DFT-PBEsol gives orthorhombic GaCd₃Sr₄ (Pmm2) (remark: without LO-TO splitting) a highest optical phonon frequency at Γ of 135 1/cm. DFT (LDA) gives triclinic Sc₂Si₄O₁₁ (P1̄) (at p = 1.5 GPa) a volume of 13.3 Å³/atom. DFT-r2SCAN gives tetragonal AlGaZnS₄ (I4̄) an E_f of -1.05 eV/atom. SevenNet-l3i5 (machine-learned potential) predicts that rhombohedral RuLiSe₃ (R3̄) has a G_Hill of 12.13 GPa, a VRH Young's modulus of 33.92 GPa, a C11 of 92.69 GPa, a C12 of 50.87 GPa, a C13 of 43.08 GPa and a C33 of 59.60 GPa. DFT-r2SCAN predicts that trigonal Zn₂Sn₂SeTe₃ (P3m1) has a D_calc of 4.936 g cm⁻³, an average distance from each atom to its closest neighbor of 2.699 angstrom, a cell parameter a of 4.269 angstrom, a lattice parameter c of 17.69 angstrom and an average Sn-site bond length (3 nearest neighbors) of 2.899 angstrom. DFT-HSE06 gives rhombohedral GaCu₃Ca₂ (R3̄m) a volume of 18.7 Å³/atom. vdW-DF-cx predicts that NiTlS (C2/m) (remark: doubtful: the average over energy may be far from the value at the Fermi level itself, and can even change the other way) has a density of states within about 0.2 eV of the Fermi energy of 0.430 states/eV per atom. HSE06@PBE gives demicheleite-(Br) (BiSBr) ((010) biaxial strain, ε = +1.2%) a calculated minimum direct energy gap of 2.858 eV. As measured, BiSBr (Pnma) has a smallest direct gap of 2.03 eV (film, photothermal deflection spectroscopy).